* Ba₅Ta₄O₁₅ (space group P3̄m1, no. 164): r²SCAN atomic volume 14.4 Å3/atom [experiment: volume = 14.23 Å³/atom (diffraction)]
* LaTaO3(TeO3) (space group P21/m): PBE density 5.43 g cm⁻³, formation energy with respect to competing phases 63 meV/atom, cohesive energy E_c 6.16 eV atom⁻¹